crystal & space group & case & measured & functional & remark & result \\
\hline
PtNi5(110) surface & P4/mmm, No. 123 & 5.5 Å thin film & - & PBEsol & - & density of states within about 0.2 eV of the Fermi energy 1.750 states/eV per atom; near-E_F spin polarization -60.86 %; largest local magnetic moment (spin contribution) 0.778 Bohr magnetons \\
YbGa2Al2(100) surface & I4/mmm, No. 139 & 6.2 Å thin film & - & HSE06 & doubtful & density of states within about 0.2 eV of the Fermi energy 0.354 states/eV per atom \\
Sc5GeS4 & I4/m & (100) surface, 8.2 Å film & - & r2SCAN+D3(BJ)-ATM & - & density of states within about 0.2 eV of the Fermi energy 0.438 states/eV per atom \\
Sc6RuGe2 & P-62m, No. 189 & - & - & r2SCAN & - & density of states within about 0.2 eV of the Fermi energy 0.780 states/eV per atom \\
BaAgZn2(11-20) surface & R3m, No. 160 & 4.5 Å thin film & - & r2SCAN & - & density of states within about 0.2 eV of the Fermi energy 0.898 states/eV per atom \\
MoIr2(100) surface & Pnma, No. 62 & 9.5 Å thin film & - & r2SCAN & - & density of states within about 0.2 eV of the Fermi energy 0.882 states/eV per atom \\
Fe2Pt4Pd3 & C2/m & (001) surface, 15.4 Å film & - & r2SCAN & - & density of states within about 0.2 eV of the Fermi energy 0.795 states/eV per atom; near-E_F spin polarization -36.00 %; largest local magnetic moment (spin contribution) 3.461 Bohr magnetons \\
Hf2Ti2N3(001) surface & C2/m, No. 12 & 10.1 Å thin film & - & r2SCAN & - & density of states within about 0.2 eV of the Fermi energy 0.476 states/eV per atom \\
Ir5CoAl4(110) surface & P4/mmm, No. 123 & 8.4 Å thin film & - & r2SCAN & - & density of states within about 0.2 eV of the Fermi energy 0.481 states/eV per atom; near-E_F spin polarization 5.84 %; largest local magnetic moment (spin contribution) 2.289 Bohr magnetons \\
CaScSe2 & R-3m, No. 166 & - & - & SOGGA & - & density of states within about 0.2 eV of the Fermi energy 0.476 states/eV per atom; mean Fermi speed 4.758 10⁵ m/s \\
Mg2CuNiGe2 & Ibam & (010) surface, 6.2 Å film & - & HSE06 & - & density of states within about 0.2 eV of the Fermi energy 0.529 states/eV per atom \\
Ba2GaSe & Cmcm, No. 63 & - & - & PBEsol & - & density of states within about 0.2 eV of the Fermi energy 0.773 states/eV per atom \\
La3Ag2Al4 & C2/m & (110) surface, 8.5 Å film & - & PBEsol & - & density of states within about 0.2 eV of the Fermi energy 0.814 states/eV per atom \\
TiGa2(001) surface & I4_1/amd, No. 141 & 6.0 Å thin film & - & PBEsol & doubtful & density of states within about 0.2 eV of the Fermi energy 0.473 states/eV per atom \\
Pt8PdAl2(001) surface & C2/m, No. 12 & 5.9 Å thin film & - & r2SCAN+SOC & - & density of states within about 0.2 eV of the Fermi energy 0.795 states/eV per atom \\
CaCo2P2 & - & (100) surface slab, about 8 Å thick, orientation given in the ordered crystal's axes, with magnesium in place of the outermost calcium & - & HSE06 & - & density of states within about 0.2 eV of the Fermi energy 0.403 states/eV per atom \\
V2Mo(110) surface & I4/mmm, No. 139 & 12.8 Å thin film & - & mBEEF & - & density of states within about 0.2 eV of the Fermi energy 1.152 states/eV per atom \\
IrPdGe2(100) surface & Pmn2_1, No. 31 & 3.6 Å thin film & - & r2SCAN & - & density of states within about 0.2 eV of the Fermi energy 0.589 states/eV per atom \\
TiMo2(10-11) surface & P-3m1, No. 164 & 8.9 Å thin film & - & MS-B86bl & - & density of states within about 0.2 eV of the Fermi energy 1.206 states/eV per atom \\
Sc3RuRh2Ga3(10-10) surface & P-62m, No. 189 & 12.6 Å thin film & - & BEEF-vdW & - & density of states within about 0.2 eV of the Fermi energy 0.650 states/eV per atom \\
Hf2MoPd(110) surface & Fm-3m, No. 225 & 6.9 Å thin film & - & r2SCAN+D3(BJ)+SOC & - & density of states within about 0.2 eV of the Fermi energy 0.839 states/eV per atom \\
Nb3W4Mo4 & - & (100) surface slab, about 14 Å thick, orientation given in the ordered crystal's axes, with aluminum in place of the outermost tungsten & - & r2SCAN & - & density of states within about 0.2 eV of the Fermi energy 0.648 states/eV per atom \\
Y4AlSe2(010) surface & Cmcm, No. 63 & 13.2 Å thin film & - & r2SCAN & - & density of states within about 0.2 eV of the Fermi energy 0.853 states/eV per atom \\
eta-Mn3N2 & - & - & ordered moment = 3.4 μB (for Mn, 11 K, neutron powder diffraction) & PBEsol & not the ground state & density of states within about 0.2 eV of the Fermi energy 0.709 states/eV per atom; near-E_F spin polarization -30.08 %; largest local magnetic moment (spin contribution) 2.446 Bohr magnetons \\